Calculations on ZrInSeS (space group R3m) with r²SCAN+SOC yield an average volume per atom of 24.7 Å^3/atom.
Measurements on Rb (Im-3m) find a volume of 88.23 Å³/atom (77 K, diffraction). With DFT-r2SCAN, we obtain for body-centered cubic Rb an average volume per atom of 94.6 Å^3/atom.
Calculations on InB4N5 (space group Imm2, No. 44) (3 GPa) with PET-OMat-S (machine-learned potential) yield an average volume per atom of 7.4 Å^3/atom.
With mBEEF, we obtain for ordered PdTe1.75Se0.25 (space group P3m1, No. 156) an average volume per atom of 23.3 Å^3/atom.
Experimentally, unstrained C (R-3m) has a volume of 8.74 Å³/atom (diffraction). With SCAN+rVV10, we obtain for rhombohedral graphite (C) (+1% uniaxial strain parallel to [11-20]) an average volume per atom of 8.8 Å^3/atom.
Calculations on Al4N3P (space group P3m1, No. 156) (3 GPa) with DFT-HSE06 yield an average volume per atom of 12.2 Å^3/atom.
With DFT-PBEsol, we obtain for Ag3Al2GaSe6 (space group C2, No. 5) an average volume per atom of 24.1 Å^3/atom.
With DFT-r2SCAN, we obtain for Sc2GeC (space group P63/mmc) an average volume per atom of 16.7 Å^3/atom.
With SOGGA, we obtain for ZrHfRu (space group I4mm, No. 107) an average volume per atom of 18.1 Å^3/atom.
Calculations on YHfIr2Al (space group I-4m2, No. 119) with optB88-vdW yield an average volume per atom of 19.8 Å^3/atom.
With DFT-r2SCAN, we obtain for TaWSi2C4 (space group P3m1, No. 156) an average volume per atom of 11.8 Å^3/atom.
Calculations on NaBiHf2O6 (space group Imm2, No. 44) (+1% uniaxial strain parallel to [001]) with vdW-DF3-opt1 yield an average volume per atom of 13.2 Å^3/atom.
Calculations on InSiS3 (space group P-31m, No. 162) with rVV10 yield an average volume per atom of 22.5 Å^3/atom.
With PET-OMAD-S (machine-learned potential), we obtain for SrCu2O2 (space group I41/amd, No. 141) an average volume per atom of 14.2 Å^3/atom.
Experiment gives unstrained CdTe (F-43m) a volume of 34.01 Å³/atom (diffraction). With DFT-PBEsol, we obtain for zinc-blende CdTe (space group F-43m, No. 216) (+1.6% uniaxial strain parallel to [110]) an average volume per atom of 34.4 Å^3/atom.
With DFT-r2SCAN, we obtain for ZrTiRuN3 (space group P312, No. 149) an average volume per atom of 10.5 Å^3/atom.